[LDA] Fe4RbCsAs4 in Cmmm (remark: doubtful: it includes the strain energy of another functional's geometry): enthalpy of formation = -0.2 eV atom⁻¹
[PBE] SnGe2O6 in C222 (remark: doubtful: it includes the strain energy of another functional's geometry): enthalpy of formation = -1.4 eV atom⁻¹
[SevenNet-l3i5 (machine-learned potential)] CoSi2 in P6/mmm: enthalpy of formation = 0.2 eV atom⁻¹; vs measured: CoSi2 (Fm-3m): formation enthalpy = -102.8 kJ/mol
[LDA] Ag3AsS3 in R3c (remark: doubtful: it includes the strain energy of another functional's geometry): enthalpy of formation = -0.1 eV atom⁻¹; vs measured: formation enthalpy = -121.4 kJ/mol (powder, 298 K, EMF with solid electrolyte)
[r2SCAN] Pd4Ir4GeSi7 in Pm: enthalpy of formation = -0.6 eV atom⁻¹
[PBEsol] LuKF4 in R-3m: enthalpy of formation = -3.8 eV atom⁻¹
[PBE] ScGa2AlO6 in R3 (remark: doubtful: it includes the strain energy of another functional's geometry): enthalpy of formation = -2.5 eV atom⁻¹
[r2SCAN] FeBiO3 in R3c, moments aligned ferromagnetically (remark: doubtful: it includes the strain energy of another functional's geometry): enthalpy of formation = -1.4 eV atom⁻¹
[PET-OMAD-S (machine-learned potential)] GaIn4N5 in Imm2: enthalpy of formation = -0.1 eV atom⁻¹
[PET-MAD-S 1.6 (machine-learned potential)] CdK2SiSe4 in I-4: enthalpy of formation = -1.0 eV atom⁻¹
[MACE-MPA-0 (machine-learned potential)] PbAl2SnO6 in P4/mmm: enthalpy of formation = -2.0 eV atom⁻¹
[PBE+U] V4CrCs2O13 in Cm: enthalpy of formation = -2.3 eV atom⁻¹
[MACE-MPA-0 (machine-learned potential)] ZrHfO4 in R-3m: enthalpy of formation = -3.6 eV atom⁻¹
[PBEsol] GaNi2La2As in Imm2: enthalpy of formation = -0.8 eV atom⁻¹
[PET-MAD-S 1.6 (machine-learned potential)] Mg6PAs3 in R-3m: enthalpy of formation = -0.6 eV atom⁻¹
[r²SCAN+rVV10] Pb2SiGe3 in P3m1: enthalpy of formation = 0.3 eV atom⁻¹
[LDA] Ba2SnTiO6 in Fm-3m (remark: doubtful: it includes the strain energy of another functional's geometry): enthalpy of formation = -3.0 eV atom⁻¹
[r²SCAN+D4] Al8Se7S in Pm (remark: doubtful: it includes the strain energy of another functional's geometry): enthalpy of formation = -0.8 eV atom⁻¹
[PBE+D3(BJ)] WNbS3Te in Pmm2: enthalpy of formation = -0.9 eV atom⁻¹
[SevenNet-0 (machine-learned potential)] Sr2HfZrO6 in Amm2: enthalpy of formation = -3.3 eV atom⁻¹
[r2SCAN] SnCO4 in R-3m: enthalpy of formation = -0.9 eV atom⁻¹
[PBE+U] Al4NiGd in Cmcm: enthalpy of formation = -0.5 eV atom⁻¹
[SCAN] AlCuSSe in Cc (remark: doubtful: it includes the strain energy of another functional's geometry): enthalpy of formation = -0.9 eV atom⁻¹
[r2SCAN] VMoTi2Si4 in Pmmm: enthalpy of formation = -0.4 eV atom⁻¹
[PET-OMat-S (machine-learned potential)] VTaS8 in P422: enthalpy of formation = -0.5 eV atom⁻¹
[LDA] GeSnC in P3m1: enthalpy of formation = 1.6 eV atom⁻¹
[PBE+U] MnAg3F6 in R-3: enthalpy of formation = -1.8 eV atom⁻¹
[PBEsol] AlSc2P3 in P-6m2: enthalpy of formation = -1.0 eV atom⁻¹
[PET-OMat-S+D3(BJ) (machine-learned potential)] SnZnCs6S6 in Cm: enthalpy of formation = -1.1 eV atom⁻¹
[PBEsol] GaBP2 in P3m1: enthalpy of formation = -0.1 eV atom⁻¹
[PBE] IrCo3GeSi3 in R3 (remark: doubtful: it includes the strain energy of another functional's geometry): enthalpy of formation = -0.5 eV atom⁻¹
[PET-MAD-S 1.6 (machine-learned potential)] Hg3SSeTe in P3m1: enthalpy of formation = -0.2 eV atom⁻¹